Within hybrid DFT (HSE06), CsI₃Br₃ in P1, no. 1 is found to have a calculated min. direct gap of 2.62 eV.
Measurements on CdCl2 (R-3m) find a band gap of 6.4 eV (single crystal, near-normal-incidence reflectance) and a density of 4.05 g/cm³ (298 K). Within HSE06+D3, CdCl₂ in R3̄m, no. 166 is found to have a calculated min. direct gap of 5.12 eV and a density of 4.16 g/cc.
K₂CrO₄ in Pnma, no. 62 was studied in hybrid DFT (HSE06), where its calculated min. direct gap equals 4.50 eV.
KCl₃·2H₂O in P1̄, no. 2 was studied in hybrid DFT (HSE06), where its calculated min. direct gap equals 3.43 eV.
Measurements on GaAlO3 (alloy, R-3c) find a band gap of 6.45 eV (film, XPS energy-loss onset). monoclinic GaAlO₃ was studied in hybrid DFT (HSE06), where its calculated min. direct gap equals 5.22 eV, its density equals 4.88 g/cc and its E_compound − E_competing phases equals 1 meV/atom.
NaBaPtH₃ in P6₃/mmc, no. 194 was studied in hybrid DFT (HSE06), where its calculated min. direct gap equals 2.49 eV.
Nd₂TiO₃S₂ in Immm, no. 71 was studied in hybrid DFT (HSE06) (remark: 4f levels left out), where its calculated min. direct gap equals 1.57 eV.
PbSb2O6-type SrSb2O6 in P-31m was studied in hybrid DFT (HSE06), where its calculated min. direct gap equals 5.06 eV.
Hg₃ZrSe₂Cl₆ in P2₁/c, no. 14 was studied in hybrid DFT (HSE06), where its calculated min. direct gap equals 4.03 eV.
macedonite (PbTiO₃) was studied in DFT (PBEsol), where its calculated min. direct gap equals 2.37 eV.
YIO₄ in Pc, no. 7 was studied in hybrid DFT (HSE06), where its calculated min. direct gap equals 3.90 eV and its density equals 5.84 g/cc.
Within hybrid DFT (HSE06), CeCl₂F₆ in P1̄, no. 2 is found to have a calculated min. direct gap of 2.32 eV.
In experiments on Bi2GeO5 (orthorhombic, Cmc21), the optical gap is 3.35 eV (powder, nanostructure, from absorption edge near 370 nm, nanosheet microflowers, UV-vis diffuse reflectance). Within hybrid DFT (HSE06), Bi₂GeO₅ in Cmc2₁, no. 36 is found to have a calculated min. direct gap of 3.87 eV.
NdAl3(BO3)4 in R32 was studied in hybrid DFT (HSE06) (remark: 4f levels left out), where its calculated min. direct gap equals 7.23 eV.
Within hybrid DFT (HSE06), Bi₂CdHfO₆ in R3, no. 146 is found to have a calculated min. direct gap of 4.43 eV, a density of 8.92 g/cc and an E_compound − E_competing phases of 49 meV/atom.
Within hybrid DFT (HSE06), NaIn₂AlTe₄ in I222, no. 23 is found to have a calculated min. direct gap of 1.84 eV.